Computed values

hexagonal Cs₂Zn₃N₂O (space group No. 191) by MACE-MPA-0 (machine-learned potential) -> atomic volume 29 Å^3/atom
Sc2O3 (space group C2/m), -2.4% uniaxial strain along [001] by PET-OMat-S (machine-learned potential) -> atomic volume 12 Å^3/atom [experiment: unstrained Sc2O3 (Ia-3): volume 11.92 Å³/atom (diffraction)]
Ta2Nb5C7 (space group C2/m), C2/m order with 48% unlike pairs by PET-OMat-S (machine-learned potential) -> atomic volume 11 Å^3/atom
Ni3Cu3Sn2 (space group R3m) by PBEsol -> atomic volume 13 Å^3/atom